Computed values

Calculations on ScInN2 [No. 115] with PET-OMat-S (machine-learned potential) yield a formation energy of -0.81 eV/atom.
Calculations on TaCo2Ag [No. 123] with MACE-MPA-0 (machine-learned potential) yield a formation energy of 0.14 eV/atom.
Calculations on CuAg2Sn [No. 225] with GGA-PBEsol yield a formation energy of 0.09 eV/atom.
Calculations on Cu3Al [No. 223] with PET-OMAD-S (machine-learned potential) yield a formation energy of -0.15 eV/atom. Measurements on Cu3Al (phase not stated) find a formation enthalpy of -16.8 kcal/mol, or -0.182 eV/atom (298 K).
With DFT-LDA, we obtain for B2 CoAl a formation energy of -0.69 eV/atom. When CoAl (Pm-3m) is measured, the formation enthalpy is -26.4 kcal/mol (298 K).
With MS2, we obtain for TaN [No. 189] (remark: doubtful: it includes the strain energy of another functional's geometry) a formation energy of -1.22 eV/atom. Measurements on TaN (hexagonal) find a formation enthalpy of -1.3 eV/atom (298 K).
With PBE+D3, we obtain for BaCd3O4 [No. 221] a formation energy of -1.27 eV/atom.
With MACE-MPA-0 (machine-learned potential), we obtain for TaRu2Al [No. 123] a formation energy of -0.67 eV/atom.
With GGA-PBE, we obtain for NbRuRhAl [No. 99] (remark: doubtful: it includes the strain energy of another functional's geometry) a formation energy of -0.61 eV/atom.
With GGA-PBEsol, we obtain for BeZnS2 [No. 156] a formation energy of -0.90 eV/atom.
With PET-OMAD-S (machine-learned potential), we obtain for LuRu2Si2 [No. 139] a formation energy of -0.85 eV/atom.
With GGA-PBEsol, we obtain for InAl2As2Sb [No. 119] a formation energy of -0.22 eV/atom.
With PET-MAD-S 1.6 (machine-learned potential), we obtain for VNbCN [P3m1] a formation energy of -0.89 eV/atom.
With GGA-PBEsol, we obtain for BeZnSTe [No. 160] a formation energy of -0.46 eV/atom.
Calculations on Al2NP [P3m1] with GGA-PBEsol yield a formation energy of -0.71 eV/atom.
Calculations on PtIn2 [No. 225] with SevenNet-0 (machine-learned potential) yield a formation energy of -0.50 eV/atom.
With PBE+D3(BJ), we obtain for MgAlSi [P4/nmm] a formation energy of -0.04 eV/atom.
Calculations on Cd2HgSeTe2 [I-4m2] with GGA-PBE yield a formation energy of -0.42 eV/atom.
Calculations on WTa2 [P-3m1] with SevenNet-0 (machine-learned potential) yield a formation energy of -0.14 eV/atom.
With WC, we obtain for AgBiS2 [No. 166] (remark: doubtful: it includes the strain energy of another functional's geometry) a formation energy of -0.26 eV/atom. In experiments on AgBiS2 (phase not stated), the formation enthalpy is -118.6 kJ/mol (298 K, EMF).
Calculations on CaF2-type PtAl2 with r²SCAN yield a formation energy of -0.97 eV/atom. As measured, it has a formation enthalpy of -252 kJ/mol (quoted from the de Boer and Pretorius compilations).
Calculations on HfZr3N4 [P4/mmm] with GGA-PBEsol yield a formation energy of -1.92 eV/atom.
Calculations on fergusonite LaNbO4 [No. 15] with GGA-PBEsol yield a formation energy of -3.26 eV/atom.
Calculations on Ti2TaC3 [No. 164] with PET-OMAD-S (machine-learned potential) yield a formation energy of -0.90 eV/atom.